With DD-r2SCANH, we obtain for orthorhombic AgH2OCl in Pmma (biaxially strained by +1% in the (001) plane) a theoretical smallest direct gap of 4.332 eV and a median energy of the optical transitions of 11.92 eV.
Calculations on cubic perovskite CsSnCl3 with HSE06+D3(BJ) yield a theoretical smallest direct gap of 1.370 eV. In experiments on it, the band gap is 2.83 eV (cubic perovskite, powder, 300 K, UV-visible diffuse reflectance).
Calculations on tetragonal Zr3Pt4P4 in I-42m with DFT (PBEsol) yield a theoretical smallest direct gap of 0.598 eV.
With M06, we obtain for InGa3PAs3 in P3m1 a theoretical smallest direct gap of 1.150 eV.
With r2SCAN meta-GGA, we obtain for trigonal Ca2ZnO3 in P-3m1 a theoretical smallest direct gap of 3.901 eV.
Calculations on N in P63/mmc with HSE06+D3 yield a theoretical smallest direct gap of 9.332 eV. In experiments on N2 (Pa-3), the optical gap is 8.5 eV (film, 6 K, VUV absorption).
Calculations on triclinic C22H2F10O2S3 in P-1 with rVV10 yield a theoretical smallest direct gap of 1.817 eV.
Calculations on monoclinic SrTa2O6 in C2/m with HSE06 hybrid DFT yield a theoretical smallest direct gap of 5.754 eV and a hole mass (harmonic mean over directions) of 1.240 m_e. Measurements on SrTa2O6 (orthorhombic, Pnma) find a band gap of 4.4 eV.